Experimentally, GaAs (zincblende, F-43m) has a band gap of 1.42 eV (297 K, earlier measurement quoted from literature). Within HSE06, wurtzite gallium arsenide is found to have a calculated smallest direct gap of 1.012 eV.